Computed values

With r²SCAN+rVV10, we obtain for CsLi2Bi in Pmmn (remark: doubtful: it includes the strain energy of another functional's geometry) a ΔH_f of -0.63 eV atom⁻¹.
Calculations on InGa5BAs7 in R3m (-1.5% uniaxial strain along [0001]) with r²SCAN yield a lattice constant a of 3.983 Å, a cell length c of 67.48 Å, a theoretical density of 5.367 g/cm^3, a mean nearest-neighbor separation of 2.375 Å, a smallest first-neighbour distance of gallium of 2.409 Å and a longest Ga–X distance (X = first-shell neighbor) of 2.438 Å.
With HSE06+D3(BJ), we obtain for monoclinic As2Se3 in P21/c a volume per atom of 23.8 Å³/atom. When As2Se3 (P21/c) is measured, the volume is 25.62 Å³/atom (diffraction).
With HSE, we obtain for Mo2O8PbSn in P2_1, monoclinic a maximum phonon frequency at Γ (simulation cell) of 972.1 cm^-1 and a mixing enthalpy with respect to P213 MoSnO4 and P213 MoPbO4 of -1.162 meV atom⁻¹.
Calculations on Cu4MgSn in F-43m, cubic ((001) biaxial strain, ε = +2%) with GGA-PBEsol yield a lowest optical-branch frequency at the BZ center (negative for an imaginary mode) of 68.37 cm^-1.
With BLYP+D3(BJ), we obtain for CaBi2O6 in P-31m (+0.5% biaxial strain in the (0001) plane) (remark: doubtful: it relaxed to a cell whose proportions differ from the given one's by over 8%; without LO-TO splitting) a top zone-centre optical mode of 525 cm^-1.
With r²SCAN, we obtain for Ir6TaW in P4/mmm, tetragonal a phonon contribution to the basal-plane electrical resistivity at room temperature of 10.79 micro-ohm cm, a ρ_ph(300 K) along c of 10.50 micro-ohm cm, a λ of 0.293 and a mean free path of electrons at room temperature of 13.24 nm.
Calculations on silver gallium selenide in I-42d, tetragonal (in the AgGaS2 lattice) with GLLB-SC yield a computed E_gap of 1.65 eV. When unstrained AgGaSe2 (I-42d) is measured, the band gap is 1.83 eV (direct).